When Sc2Cu3 (I4/mmm) is calculated with PBEsol, the density of states N(E) averaged over approximately EF ± 0.4 eV is 0.636 states/eV per atom, the modulus of rigidity (Hill average) is 39.91 GPa, the Hill-averaged Young's modulus is 106.5 GPa, the elastic stiffness constant C11 is 133.1 GPa, the elastic stiffness constant C12 is 101.9 GPa and the elastic stiffness constant C13 is 87.39 GPa.
We ran N12-SX on a slab cut parallel to the (111) plane of cesium manganese bromide Cs2MnBr6 (~12 Å thick, indexed on the ordered crystal's axes, outermost Cs replaced by Tl) and found that its net spin moment is 0.3 μB/atom.
When trigonal Pd-Cu-Ga compound Pd7Cu4Ga (P-3m1, #164) is calculated with HISS, the density of states N(E) averaged over approximately EF ± 0.4 eV is 0.243 states/eV per atom.
We ran r2SCAN+D3(BJ)-ATM on a (001) slab of tetragonal scandium indium oxide Sc4In2O (I4/mmm, #139) (7.5 Å thick film) and found that its density of states N(E) averaged over approximately EF ± 0.2 eV is 0.441 states/eV per atom.
When the W_Mo defect in tetragonal praseodymium thallium molybdenum oxide PrTlMo2O8 (P4/nnc, #126) (1 in every 4 substituted) is calculated with PBEsol, the cell parameter a is 6.227 Å, the c-axis lattice parameter is 9.573 Å, the mean distance between the dopant and its 4 nearest neighbours is 1.794 Å and the relative change in mean atomic volume is 0.495 %.
When HfTiNb4Ga6 (C2/m) is calculated with MACE-MPA-0 (machine-learned potential), the average volume per atom is 17 Å^3/atom.
When orthorhombic Ag1 Cu1 Li1 Ta1 Te4 (P222, #16) is calculated with HSE06 (remark: doubtful), the direction-averaged hole mass mh (harmonic mean) is 0.568 m_e.
When the neutral Ca_i defect in trigonal calcium cadmium iodide Ca2CdI6 (P-31m, #162) (calculated in a cell of 27 atoms) is calculated with LDA (remark: doubtful), the calculated maximum gap around the Fermi energy is 2.043 eV.
When the Br_F defect in elpasolite-type K2LiFeF6 (1 in every 24 substituted) is calculated with r2SCAN+rVV10, the substitution energy is 3.8 eV.
When the In_Ta defect in trirutile nickel tantalate (1 in every 8 substituted) is calculated with PBEsol, the net magnetic moment of the simulation cell (spin only) is 6 μ_B and the largest atomic spin magnetic moment is 1.514 μ_B.
We ran PBEsol on a (10-10) slab of hexagonal Y-Cu-In compound YCuIn (P-62m, #189) (19.3 Å thick film) and found that its surface energy γ is 1.5 J m-2.
When a (110) slab of tetragonal Pt-Ni compound Pt4Ni (I4/m, #87) (12.9 Å thick film) is calculated with PBEsol, the net spin moment is 0.2 μB/atom.
When triclinic Ni-Pd-Cu-Ag compound Ni7PdCu2Ag2 (P1, #1) is calculated with EAM (force field), the average volume per atom is 13 Å^3/atom.
We ran r²SCAN on orthorhombic La4 S1 Se5 (Immm, #71) and found that its average volume per atom is 32 Å^3/atom.
When a (111) slab of cubic La-Ni-Ga compound La2NiGa6 (Fm-3m, #225) (10.2 Å thick film) is calculated with PET-OMat-S (machine-learned potential), the surface energy γ is 0.9 J m-2.
We ran r2SCAN+SOC on the Nb_Zr defect in cubic zirconium indium carbide Zr3InC (Pm-3m, #221) (16.7% Nb doping) and found that its density of states N(E) averaged over approximately EF ± 0.4 eV is 0.567 states/eV per atom.
When a neutral Bi vacancy in Ba2CuBiO6 (I4/mmm) (40-atom cell) is calculated with PBEsol (remark: doubtful: the moment doesn't fit the electron count, so bands are partly filled on this k-mesh), the net magnetic moment of the simulation cell (spin only) is 1.597 μ_B and the largest atomic spin magnetic moment is 0.237 μ_B.
In the lab, Ni2SiO4 (Pnma) shows an ordered moment of 2.03 μB (for Ni, 2 K, neutron powder diffraction). When gamma-nickel orthosilicate is calculated with r²SCAN, the largest atomic spin magnetic moment is 1.683 μ_B.
When monoclinic calcium platinum gold oxide CaPt2AuO6 (C2/m, #12) is calculated with HSE06, the density of states N(E) averaged over approximately EF ± 0.4 eV is 0.188 states/eV per atom.
When the (11-20) surface of MgZn3Te4 (P3m1) (4.3 Å film) is calculated with LDA (remark: doubtful: it includes the strain energy of another functional's geometry), the surface energy γ is 0.4 J m-2.
We ran vdW-DF on a (110) slab of cubic Sc-Au-Ag-Ga compound ScAuAgGa (F-43m, #216) (9.2 Å thick film) and found that its electron work function is 3.7 eV.
We ran r²SCAN on a neutral Ni-on-Sb antisite (4-fold site) in Sr2Ni4SnSb3 (P-4m2) (30-atom cell) and found that its average displacement of first-nearest-neighbor atoms away from the defect site is -0.044 Å and its max. displacement of host atoms is 0.182 Å.
We ran HSE06 on trigonal Sr-Ni-Pt compound Sr6NiPt (P312, #149) and found that its transverse acoustic velocity vT in polycrystalline form is 1.744 km/s and its θD^el is 165.4 K.
When a (110) slab of tetragonal Sr-Ca-Ag compound SrCaAg2 (P4/mmm, #123) (8.0 Å thick film) is calculated with HLE17, the electron work function is 2.9 eV.
When trigonal Ge1 Sb4 Se4 (P-3m1, #164) is calculated with vdW-DF3-opt1, the formation energy is -0.2 eV/atom.
We ran HSE06 on a (100) slab of orthorhombic cesium actinium fluoride CsAc2F7 (Cmmm, #65) (7.8 Å thick film) and found that its surface energy γ is 0.3 J m-2.
When BaAuO2 (P63/mmc) is calculated with PBEsol, the elastic stiffness constant C44 is 6.40 GPa, the Voigt-Reuss-Hill Poisson ratio ν_VRH is 0.403, the longitudinal wave velocity of the polycrystalline aggregate is 3.140 km/s, the transverse acoustic velocity vT in polycrystalline form is 1.268 km/s and the θD^el is 151.3 K.
We ran PBEsol on triclinic C4 N7 P1 Zn4 (P1, #1) and found that its me* is 1.29 m_e.
We ran r²SCAN on a neutral As vacancy in Pd2AsSe (P21/c) (32-atom cell, from the pure elements) and found that its ΔEf is 0.8 eV.
We ran LDA on the (110) surface of FeCo4Al5 (P4/mmm) (8.0 Å film) (remark: doubtful: it includes the strain energy of another functional's geometry) and found that its surface energy γ is 2.7 J m-2.
When a (100) slab of tetragonal Ge2 O1 Sc4 (I4/mmm, #139) (8.3 Å thick film) is calculated with PBEsol, the density of states N(E) averaged over approximately EF ± 0.2 eV is 1.036 states/eV per atom.
We ran HSE06 on the S_O defect in double perovskite strontium aluminum tantalate (16.7% S doping) and found that its mean distance between the dopant and its 2 nearest neighbours is 2.546 Å and its relative change in mean atomic volume is 29.64 %.